compound; space group; case; theory; remark; result; lab value
hcp Ru; P63/mmc; +1.6% biaxial strain in the (0001) plane, other dimensions held; DFT (PBEsol); -; "density of states within about 0.2 eV of the Fermi energy 0.804 states/eV per atom; mean Fermi velocity ⟨vF⟩ 6.752 10⁵ m/s; energy relative to the unstrained structure 16.52 meV atom⁻¹; avg. in-plane stress (+ = tension) 11.94 GPa"; -
V2ZrHfSe8; P2/m, no. 10; at 1 GPa; PBEsol+DMFT; -; "long-time d-shell moment in the paramagnet (maximum over sites) 0.964 μ_B; largest instantaneous d-shell magnetic moment 2.006 μ_B; quasiparticle mass renormalisation 1.869"; -
VMgN2; R-3m, no. 166; spins alternating (0001) planes; HSE06 hybrid DFT; -; highest spin magnetic moment among all atomic sites 0.890 μ_B; -
SnIn2Fe6Sb; P-6m2, no. 187; -; DFT (PBEsol); -; "density of states within about 0.2 eV of the Fermi energy 0.850 states/eV per atom; spin polarisation near the Fermi level -35.40 %; highest spin magnetic moment among all atomic sites 2.372 μ_B"; -
C8H8Cl4; P2_1/c, no. 14; -; r2SCAN+D3(BJ); -; calculated smallest direct gap 4.032 eV; -
InRh2Mn; P4/mmm, no. 123; -2% biaxial strain in the (001) plane; LAK; -; calculated energy band gap 0.00 eV; -
UTi2; Fd-3m; -; r2SCAN meta-GGA; -; ΔHf 0.39 eV atom⁻¹; -
In2SSe2; Cc, no. 9; -; HSE06 hybrid DFT; -; conduction-band effective mass 0.17 m_0; -
CuYO3; R-3c, no. 167; +1.6% biaxial strain in the (0001) plane, other dimensions held; MS-PBEl; -; density of states within about 0.2 eV of the Fermi energy 0.245 states/eV per atom; -
BiSnInAg3; R3, no. 146; -; r2SCAN meta-GGA; -; "lattice constant a 5.872 angstrom; cell length c 13.68 angstrom; theoretical density 9.343 g cm⁻³"; -
TiSr3SiO7; I4mm, no. 107; -; DFT (PBEsol); doubtful; mh* (harmonic average over directions) 5.243 m_0; -
γ′-trinickel aluminide; -; +1% biaxial strain in the (001) plane; AM05; -; "density of states within about 0.2 eV of the Fermi energy 0.948 states/eV per atom; mean Fermi velocity ⟨vF⟩ 2.314 10⁵ m/s; spin polarisation near the Fermi level -37.08 %; highest spin magnetic moment among all atomic sites 0.243 μ_B"; unstrained Ni3Al (cubic Cu3Au type (L1_2), Pm-3m): ordered moment = 0.075 μB (for Ni, magnetisation)